Computed values

We ran HSE on Na2NiZnO4 (P2/m) (+2.4% uniaxial strain along [100]) (remark: doubtful) and found that its computed smallest direct gap is 1.325 eV.
We ran r²SCAN on IrPS (No. 198) (uniaxial [001] strain of +3.6%, laterally clamped) and found that its computed smallest direct gap is 2.425 eV.
We ran GGA-PBEsol on BeGaAlTe4 (No. 82) (biaxially strained by +1.6% in the (001) plane, cell otherwise fixed) and found that its computed smallest direct gap is 1.534 eV.
We ran HSE06+D3 on Al2Te5 (No. 36) (biaxially strained by +2% in the (001) plane, cell otherwise fixed) and found that its computed smallest direct gap is 1.774 eV, its energy relative to the unstrained cell is 3.873 meV/atom and its mean in-plane stress, positive in tension is 0.933 GPa.
We ran HSE on YAgS2 (No. 156) and found that its computed smallest direct gap is 3.301 eV.
We ran GGA-PBEsol on SrCaCdAsSb (No. 36) (-1% uniaxial deformation along [100]) and found that its computed smallest direct gap is 0.532 eV.
When ordered MgS0.5Se0.5 (No. 166) (biaxial ε_∥ = -1%, (0001) plane) is calculated with HSE, the computed smallest direct gap is 3.730 eV, the energy relative to the unstrained cell is 2.073 meV/atom and the mean in-plane stress, positive in tension is -1.679 GPa.
We ran HSE on MgTiO3 (Cmcm) and found that its computed smallest direct gap is 3.734 eV. As measured, MgTiO3 (R-3) has a band gap of 3.7 eV (298 K).
We ran HSE on TlSbF4 (No. 5) (biaxial ε_∥ = +2%, (001) plane) and found that its computed smallest direct gap is 5.437 eV.
When ordered Mg0.5Cd0.5O (No. 166) is calculated with mTASK, the computed smallest direct gap is 3.426 eV.
We ran HSE06+D3(BJ) on ordered GaTe0.75Se0.25 (No. 156) (under an applied pressure of 4.5 GPa) and found that its computed smallest direct gap is 1.095 eV.
We ran r²SCAN-L on Ti2Ge3C5 (No. 156) (with the lattice vectors of Ti2Si3C5) and found that its computed smallest direct gap is 1.522 eV.
We ran HSE06@PBE on In2GaN3 (No. 164) (biaxial ε_∥ = -1%, (0001) plane) and found that its computed smallest direct gap is 1.669 eV.
We ran TASK on KAgSe (No. 129) and found that its computed smallest direct gap is 2.017 eV.
We ran AM05 on ordered Hf0.75Ti0.25O2 (No. 12) and found that its computed smallest direct gap is 2.481 eV.
We ran rSCAN on CaLaAgSe3 (No. 11) (with the lattice vectors of CaLaAgTe3) and found that its computed smallest direct gap is 1.710 eV.
When RbLiHfF6 (No. 149) is calculated with GW (G0W0 from PBEsol), the computed smallest direct gap is 10.96 eV.
When TiSiC2 (No. 115) (under an applied pressure of 5 GPa) is calculated with HLE17, the computed smallest direct gap is 0.858 eV.
We ran LDA on La4Se3O4 (No. 38) (biaxial ε_∥ = -0.8%, (010) plane) and found that its computed smallest direct gap is 1.126 eV. Measurements on unstrained La4Se3O4 (Amm2) find a band gap of 1.89 eV (diffuse reflectance).
We ran evGW0@r²SCAN on B5N3PAs (No. 44) (under an applied pressure of 6 GPa) and found that its computed smallest direct gap is 1.287 eV.
We ran HSE on CuBSSe (No. 9) and found that its computed smallest direct gap is 2.372 eV, its hole mass (harmonic mean over directions) is 0.383 m_e, its shear modulus (Hill average) is 57.62 GPa, its Young's modulus (Hill average) is 146.1 GPa, its Poisson's ratio (Hill average) is 0.268 and its longitudinal speed of sound in a polycrystal is 6.049 km/s.
When MgScIrSn (No. 216) is calculated with HSE, the computed smallest direct gap is 1.462 eV.
We ran HSE on CdMg4S2Se3 (No. 160) and found that its computed smallest direct gap is 3.151 eV.
When BaRhO6I (No. 149) is calculated with LDA, the computed smallest direct gap is 1.686 eV.